Calculated properties

Q: What does HSE12s give for Y5AgSe8 in I-4 (shear strain of +2.25% between the [001] and [100] directions)?
A: The computed band gap is 2.3 eV.

Task: estimate the r2SCAN meta-GGA result for Sb4Al3PAs6 in R3m.
Answer: density of states within about 0.4 eV of the Fermi level 0.112 states/eV per atom

Q: What does GGA-PBEsol give for RhCo3Ni2Al6 in I4/mmm?
A: The lattice constant a is 4.060 Å, the lattice constant c is 17.15 Å, the density is 6.566 g/cm³ and the mean distance to the nearest neighbour is 2.467 Å.

Task: estimate the GGA-PBEsol result for LaNiAl in P-62m.
Answer: energy of formation -0.5 eV per atom

Task: estimate the r2SCAN+rVV10 result for Sn3CdO4 in Amm2.
Answer: density 6.598 g/cm³, mean distance to the nearest neighbour 2.163 Å, lattice constant a 3.865 Å, lattice constant b 7.466 Å, lattice constant c 9.290 Å and mean distance from the Cd site to its 4 nearest neighbours 2.257 Å

Q: What does HSE06 hybrid DFT give for Ta3Ru3AgAl in Pmm2?
A: The density of states within about 0.2 eV of the Fermi level is 0.523 states/eV per atom.

Q: What does r2SCAN meta-GGA give for anatase TiO2 in I41/amd (uniaxial strain ε = -1% along [100]) (remark: doubtful: two programs disagree under PBEsol)?
A: The reflectance at 589 nm is 20.18 % and the extinction coefficient at 193 nm is 1.043.

Q: What does r2SCAN meta-GGA give for WAu2 in P6/mmm?
A: The bulk modulus is 227 GPa.

Task: estimate the HSE06 hybrid DFT result for CdSc2SnO6 in R3 (uniaxial strain ε = +0.5% along [0001]).
Answer: onset of strong absorption (10 per μm) 5.283 eV, reflectance at 589 nm 11.22 %, refractive index at 589 nm 2.007, extinction coefficient at 589 nm 0.000, refractive index at 193 nm 2.624 and extinction coefficient at 193 nm 0.526

Task: estimate the PET-OMat-S (machine-learned potential) result for CrV3P4 in Pm.
Answer: energy of formation -0.8 eV per atom

Q: What does r2SCAN+D3(BJ) give for C13H9BrN2O2Te in P21/c?
A: The density is 2.337 g/cm³, the mean distance to the nearest neighbour is 1.238 Å, the lattice constant a is 4.095 Å, the lattice constant b is 29.54 Å, the lattice constant c is 10.25 Å and the β of the conventional cell is 97.17 °.

Q: What does MACE-MPA-0 (machine-learned potential) give for Y3CoZn2 in P4/mmm?
A: The energy of formation is -0.3 eV per atom.

Q: What does N12 give for In2B3N4As in Imm2 (remark: doubtful: the k-mesh, or the interpolation on it, may be too coarse)?
A: The density of states within about 0.2 eV of the Fermi level is 0.209 states/eV per atom.

Q: What does r2SCAN meta-GGA give for zincblende GaSb ((001)-plane biaxial strain: -1.6%) (remark: without LO-TO splitting)?
A: The top optical phonon is 231 cm⁻¹.
Experiment gives unstrained GaSb (zinc blende, F-43m) a highest zone-centre phonon of 225.6 cm⁻¹ (Raman scattering).

Task: estimate the r2SCAN+rVV10 result for PbSnSeTe in Amm2.
Answer: energy of formation -0.5 eV per atom

Task: estimate the HSE06 hybrid DFT result for NbRu2Fe in P4/mmm.
Answer: density of states within about 0.2 eV of the Fermi level 0.251 states/eV per atom, spin polarisation near the Fermi level -19.61 % and largest spin moment on one atom 3.668 μB